Simulation summary

trigonal Al3As2Sb (#156) | DFT-LDA | V/N: 24.3 A^3/atom
orthorhombic TiAu4Al (#65) | EAM (force field) | V/N: 17.7 A^3/atom
orthorhombic SiS2 (silicon disulfide) (#20) | r²SCAN | V/N: 24.0 A^3/atom; vs measured: SiS2 (I-42d): volume = 21.34 Å³/atom (diffraction)
YVB4 (P6/mmm) | MS-B86bl | V/N: 9.7 A^3/atom
monoclinic Ga2AlPAs2 (#8) | PET-OMAD-S (machine-learned potential) | V/N: 21.9 A^3/atom
trigonal Pt7Ni2 (#162), at 5 GPa | GGA-PBEsol | V/N: 13.9 A^3/atom
trigonal V3TiC2Ge2 (#156) | HSE | V/N: 11.9 A^3/atom
tetragonal Ca3Cu2Ga (#123) | MACE-MPA-0 (machine-learned potential) | V/N: 23.3 A^3/atom
rhombohedral Mg2BiSbO6 (#148) | SevenNet-0 (machine-learned potential) | V/N: 13.0 A^3/atom
monoclinic La6As2SbBi3 (#12), at 6 GPa | PET-MAD-S 1.6 (machine-learned potential) | V/N: 30.5 A^3/atom
hexagonal CaBi (#194), (0001) in-plane biaxial strain of -0.8% | GGA-PBEsol | V/N: 33.3 A^3/atom
rhombohedral ordered HgSe0.4Te0.6 (#160), uniaxially strained by -0.75% along [1-100] | HSE | V/N: 32.9 A^3/atom
WNi4 (I4/m), +1% uniaxial strain along [100] | GGA-PBEsol | V/N: 11.3 A^3/atom; vs measured: unstrained WNi4 (I4/m): volume = 11.67 Å³/atom (diffraction)
ZrSe3 (P21/m), -3% biaxial strain in the (001) plane | r2SCAN+D3(BJ) | V/N: 22.9 A^3/atom; vs measured: unstrained ZrSe3 (P21/m): volume = 23.74 Å³/atom (diffraction)
Ta5Rh (P4/mmm) | WC | V/N: 17.0 A^3/atom
monoclinic MgCu2SnTe3Se (#8) | r²SCAN | V/N: 28.4 A^3/atom
monoclinic ordered BeSnP0.5As1.5 (#5), (001) in-plane biaxial strain of +1.5% | GGA-PBEsol | V/N: 21.7 A^3/atom
tetragonal Zr2TiCu (#123) | AM05 | V/N: 18.1 A^3/atom
monoclinic GaAlSSe2 (#9), (001) in-plane biaxial strain of -1.5% | r²SCAN | V/N: 23.6 A^3/atom
tetragonal MgBeGeSiAs4 (#82) | HSE03 | V/N: 21.7 A^3/atom
Pd2Tl3 (P-3m1), -1.6% biaxial strain in the (10-10) plane | GGA-PBEsol | V/N: 21.3 A^3/atom
rhombohedral Na3VS3Se (#160) | vdW-DF3-opt1 | V/N: 39.2 A^3/atom
cuprite (cuprous oxide), (111) in-plane biaxial strain of -1.5% | PET-MAD-S 1.6 (machine-learned potential) | V/N: 12.7 A^3/atom; vs measured: unstrained Cu2O (Pn-3m): volume = 12.96 Å³/atom (diffraction)
BaMnN3 (Cmcm) | MS-PBEl | V/N: 15.0 A^3/atom